DFT results

MS0 run on C4H10N2O4 (Pccn), -2% biaxial strain in the (010) plane finished: theoretical energy band gap = 5.78 eV
WC run on Sb2O5 (antimony pentoxide) (Pbam, orthorhombic) (remark: doubtful: it includes the strain energy of another functional's geometry) finished: heat of formation = -1.25 eV per atom; vs lab value: Sb2O5 (C2/c): formation enthalpy -971.9 kJ/mol (298 K)
HSE run on BiCu3 (Pmmn, orthorhombic) finished: mean density of states in a window of roughly ±0.2 eV centred on EF = 0.295 states/eV per atom
r²SCAN run on InSc2Te (R-3m, rhombohedral) finished: volume per atom = 25.3 Å3/atom
r²SCAN run on Mg5TeSe4 (Immm), -1% biaxial strain in the (100) plane (remark: doubtful) finished: electron band mass = 0.28 mₑ
r²SCAN+SOC run on Au5CaSi2 (Immm, orthorhombic) finished: theoretical energy band gap = 0.00 eV
HSE run on YGe3 (Cmcm), -1% biaxial strain in the (100) plane finished: theoretical energy band gap = 0.00 eV
MACE-MPA-0+D3(BJ) (machine-learned potential) run on ordered GaSe0.75S0.25 (P63mc, hexagonal), under uniaxial strain of +2.4% in the [1-100] direction, other dimensions fixed finished: strain energy = 3.863 meV atom⁻¹, uniaxial normal stress (compression negative) = 2.061 GPa
LDA run on Mn8Ge (I4/mmm, tetragonal), biaxial ε∥ = -1.6%, (001) plane finished: mean density of states in a window of roughly ±0.2 eV centred on EF = 1.240 states/eV per atom
r²SCAN run on LaKSb (Imm2, orthorhombic), pressurized to 6 GPa (remark: doubtful: the average over energy may be far from the value at the Fermi level itself, and can even change the other way) finished: mean density of states in a window of roughly ±0.2 eV centred on EF = 0.496 states/eV per atom
LDA run on VFeCoAg (Pmmm) (remark: doubtful) finished: net spin moment = 0.23 μ_B/atom
HSE run on ZnBa2SeO6 (R-3m, rhombohedral), same cell size and shape as Ba2ZnTeO6 finished: mean nearest-neighbour (NN) spacing = 2.075 Å, mean Se-site bond distance (CN = 6) = 1.824 Å
GGA-PBEsol run on Bi3La4Te (P2/c, monoclinic), biaxial ε∥ = -1%, (100) plane finished: volume per atom = 34.3 Å3/atom
LDA (VWN) run on Hf2MoS6 (R-3), at 2 GPa finished: spin polarization near EF = 19.92 %, highest spin moment of any atom = 0.626 μ_B
HSEsol run on UCu2As2 (P-3m1) finished: theoretical energy band gap = 0.00 eV
r²SCAN run on LaTiAl2O6 (P-3m1) (remark: doubtful: it includes the strain energy of another functional's geometry) finished: heat of formation = -3.18 eV per atom
LAK run on Cd5S4Se (R3m) finished: theoretical minimum vertical band gap = 1.489 eV
LDA run on WSe2 (tungsten diselenide) (P-6m2, hexagonal), shear strain of +5.4% between the [11-20] and [1-100] directions finished: theoretical minimum vertical band gap = 1.492 eV; vs lab value: unstrained WSe2 (P63/mmc): smallest direct gap 1.62 eV (spectroscopic ellipsometry)
GGA-PBEsol run on ordered In0.4Al0.6N (C2/m, monoclinic) finished: theoretical energy band gap = 1.99 eV
r²SCAN run on PdY (Cmcm, orthorhombic) finished: K0 = 89 GPa
LDA run on NbAuS3 (P21/m, monoclinic) (remark: doubtful: it includes the strain energy of another functional's geometry) finished: heat of formation = -0.71 eV per atom
r²SCAN run on PbSnCu4S4Se2 (Cm, monoclinic) finished: volume per atom = 21.6 Å3/atom
BEEF-vdW run on Zn4CuO5 (Immm, orthorhombic) (remark: doubtful: it includes the strain energy of another functional's geometry) finished: heat of formation = -1.12 eV per atom
r²SCAN run on ordered PbGe0.75Sn0.25 (Cmm2, orthorhombic), +3% (100) biaxial strain, out-of-plane dimension fixed finished: mean density of states in a window of roughly ±0.2 eV centred on EF = 0.287 states/eV per atom, average in-plane stress (σxx + σyy)/2 (tensile > 0) = 2.261 GPa